First-principles data

| compound | space group | functional | volume [Å³ per atom] | observed |
|---|---|---|---|---|
| LiSbO2 | P4/nmm | r2SCAN meta-GGA | 13.2 | - |
| InSbSe₃ | No. 36 | HSE06+D3 | 26.9 | - |
| BaAg₅Zn₂ | No. 71 | DFT (PBEsol) | 20.2 | - |
| PtCo₃Ge₄ | No. 6 | r2SCAN meta-GGA | 13.7 | - |
| La₆PS₅ | No. 12 | r2SCAN meta-GGA | 25.9 | - |
| IrO2 | P42/mnm | MACE-MPA-0 (machine-learned potential) | 11.1 | volume 10.68 Å³/atom (diffraction) |
| Zn5TeS2Se2 | P1 | DFT (PBEsol) | 22.0 | - |
| FePd₃ | No. 139 | DFT (PBEsol) | 14.0 | - |
| GaAl₄P₂As₃ | No. 160 | PET-OMAD-S (machine-learned potential) | 21.8 | - |
| Rb₂TiBr₄I₂ | No. 12 | r2SCAN meta-GGA | 36.1 | - |
| Ge₆AsNO₈F₆ | No. 146 | r2SCAN+rVV10 | 14.9 | - |
| Cd2Hg2Zn4Se7S | Pm | DFT (PBEsol) | 25.0 | - |